r²SCAN+rVV10 run on CsZnSbTe3 [No. 63] finished: magnetic moment = 0.00 μB/atom
DFT (PBE) run on thallium antimony sulfide [No. 166] finished: ΔE_f = -0.33 eV/atom
r²SCAN+rVV10 run on CsYSe4 [P4/nbm] finished: ΔE_f = -1.38 eV/atom
DFT (r2SCAN) run on CsHBr4 [No. 12] finished: theoretical bandgap = 2.50 eV
r²SCAN, of the electrons alone, at long wavelengths run on RbScSe2 [No. 166] finished: optical refractive index = 2.394, birefringence = 0.388
DFT (r2SCAN) run on TlAgTe [No. 216] (remark: without LO-TO splitting) finished: highest phonon wavenumber at q = 0 (without LO–TO splitting) = 72 1/cm
a learned potential, harmonic, on a structure that the potential relaxed and DFT didn't run on AgCd [Fd-3m] finished: minimum optical mode frequency at Γ from a machine-learning force field (MLFF, imaginary modes negative) = 104 1/cm, highest Γ-point phonon frequency without LO-TO splitting (machine-learning potential) = 143 1/cm, lowest cell-doubling zone-boundary phonon frequency (MLIP, imaginary modes shown as negative) = -30 1/cm, largest imaginary phonon frequency from a machine-learning potential (given as negative, 0 if none) = -30 1/cm, maximum phonon frequency (machine-learning potential) = 163 1/cm
hybrid DFT (HSE06) run on Pb2GaNbO6 [Cmc21] finished: theoretical bandgap = 3.22 eV
PBEsol, for the best-conducting or the mean polarisation run on Y2RhHg [No. 225], wavelength: 633, thickness: 10 (remark: above a zero of ε1 at 1.70 eV that is too damped to count) finished: energy ħω_pl of the lowest plasma resonance (highest-conductivity or mean polarisation) = 11.10 eV
the Bethe-Salpeter equation (on r²SCAN's bands) run on ordered K0.5Na0.5Cl [No. 166], gap: G0W0 finished: S_1 exciton binding energy (BSE) = 1.068 eV, splitting between the lowest singlet and the lowest bright exciton = 0.000 meV, total oscillator strength density of the lowest-lying bright exciton = 3.73 per nm³, first bright exciton's oscillator strength in its most strongly absorbed polarisation = 11.2 per nm³, E(S_1) − E(T_1) = 147.4 meV
DFT (r2SCAN) run on lanthanum oxide [No. 194] finished: D_calc = 6.43 g/cc, cohesive energy (E_coh) = 6.85 eV/atom; vs experiment: La2O3 (P-3m1): cohesive energy 7.052 eV per atom (heats of formation); La2O3 (hexagonal, P-3m1): density 6.48 g/cm³ (X-ray cell dimensions)
DFT (r2SCAN) run on Na3Ba5Pt [I4mm] finished: D_calc = 3.46 g/cc, energy relative to competing phases = 21 meV/atom, cohesive energy (E_coh) = 2.37 eV/atom, DOS at the Fermi level = 0.52 per eV per atom
Boltzmann equation in r²SCAN+rVV10 run on NbSe2Cl2 [No. 2], temperature: 300 finished: r2SCAN BTE lattice thermal conductivity at room temperature, averaged over x, y and z = 4.62 W m⁻¹ K⁻¹, worst-direction phonon thermal conductivity k_ph at room temperature (Boltzmann transport, r2SCAN) = 0.97 W m⁻¹ K⁻¹, r2SCAN+rVV10 anisotropy ratio (max/min) of the lattice thermal conductivity at room temperature = 8.2, average frequency-normalised phonon broadening at room temperature from r2SCAN including dispersion interactions = 1.4 %, relative coherence contribution to the lattice thermal conductivity at room temperature (BTE, r2SCAN) = 2 %
DFT (r2SCAN) run on Cu5Te2Br [No. 19] finished: ΔE_f = -0.09 eV/atom
DFT (r2SCAN) run on yttrium fluoride [No. 221] finished: D_calc = 2.94 g/cc, cohesive energy (E_coh) = 6.06 eV/atom; vs experiment: YF3 (Pnma): density 5.069 g/cm³, cohesive energy 6.14 eV per atom (heats of formation)
at 0 K, r²SCAN+rVV10 run on Ba2ZnCl6 [No. 189] finished: largest clamped electro-optic coefficient = 1.63 pm/V, maximum n³r (clamped) = 9.1 pm/V, best-direction ratio of clamped n³r to the dielectric constant along the field = 1.10 pm/V
DFT (r2SCAN) run on NdAgTi2O6 [No. 155] (remark: 4f moments left out) finished: magnetic moment = 0.00 μB/atom
DFT (r2SCAN) run on ScInSi2Te6 [No. 146] finished: magnetic moment = 0.00 μB/atom
r²SCAN, of the electrons alone, at long wavelengths run on zircon-type scandium arsenate finished: optical refractive index = 1.960, birefringence = 0.145
DFT (r2SCAN) run on Pd5As [No. 12] finished: integrated solar absorptance A_sol of an optically flat surface = 35 %, −ε_1/ε_2 at 532 nm = 0.44, reflectance at 532 nm = 60 %, visible light transmittance of a film 10 nm thick = 24 %, absolute reflectance anisotropy between polarizations at 532 nm = 1 points
DFT (r2SCAN) run on ThCoAl [No. 189] finished: r2SCAN electron-phonon resistivity at room temperature in the lowest-resistivity direction = 30.55 micro-ohm cm, r2SCAN electrical resistivity anisotropy ratio (max/min) = 2.51, phonon-limited resistivity at 77 K from the Ziman formula (r2SCAN) = 9.48 micro-ohm cm, phonon-limited (1/ρ)(dρ/dT) at room temperature = 0.35 % per K, Drude relaxation time at room temperature (r2SCAN) = 9.0 fs, Drude plasma frequency calculated with r2SCAN = 3.26 eV
DFT (r2SCAN) run on AgHgPS4 [No. 7] finished: theoretical smallest valence-to-conduction band separation at the same k-point = 2.07 eV; vs experiment: band gap 2.63 eV (optical band gap)
DFT (r2SCAN) run on GeSi2C3 [No. 36] finished: magnetic moment = 0.00 μB/atom
r²SCAN+rVV10, from the optical spectrum run on ThNiSi [No. 109] finished: Drude plasma frequency = 2.99 eV